| Formula | Symmetry | System | observed | Functional | Remark | Result |
|---|---|---|---|---|---|---|
| corundum-type In$_2$O$_3$ | - | $\mathrm{Si_{In}}$ center, site fraction 1/12 | - | AM05 | doubtful: it includes the strain energy of another functional's geometry | substitution energy E$_{sub}$ -1.39 eV |
| Na2MgCl4 | Pbam | (100) surface, 17.2 Å film | - | DFT-PBEsol | - | theoretical VBM–CBM gap 3.97 eV |
| B3 AlSb | - | (110)-oriented surface, 8.8 Å thick film | ionisation energy 5.22 eV ((110) face) | PW91 | - | ionization potential 4.76 eV |
| NdCo2Ge2 (neodymium cobalt germanide) | I4/mmm | (101) surface plane, d_slab = 7.3 Å | - | PET-OMat-S (machine-learned potential) | not the ground state | surface formation energy 1.46 J m⁻² |
| NbAsP | C2/m | (100) surface, 16.1 Å film | - | DFT-PBE | - | theoretical VBM–CBM gap 0.00 eV |
| Al$_3$PAsSb | P3m1, No. 156 | $\mathrm{S_{P}}$ center, site fraction 1/4 | - | DFT (LDA) | doubtful | total magnetic moment per cell 0.421 Bohr magnetons; maximum spin magnetic moment on a single atom 0.013 Bohr magnetons |
| rock-salt NaH | - | (110)-oriented surface, 8.5 Å thick film | - | DFT-PBEsol | - | ionization potential 3.99 eV |
| RbMgBO$_3$ | P6$_3$/mmc, No. 194 | $\mathrm{Ge_{B}}$ center, site fraction 1/6 | - | PBEsol+D3(BJ) | doubtful: it includes the strain energy of another functional's geometry | substitution energy E$_{sub}$ 4.13 eV |
| MgMn6Al2GaAs3 | P-6m2 | - | - | DFT-PBE | - | formation energy per atom -0.19 eV/atom |
| SiSn | P63/mmc | (11-20) surface, 5.7 Å film | - | DFT-PBE | - | electron work function 4.38 eV |
| alpha-quartz BeF$_2$ | - | (0001)-oriented surface, 7.0 Å thick film | - | HSE06@PBE | - | EA 2.12 eV |
| FeNbO4 | Cmmm | (100) surface, 9.8 Å film | - | DFT-PBEsol | not the ground state | surface formation energy 1.10 J m⁻² |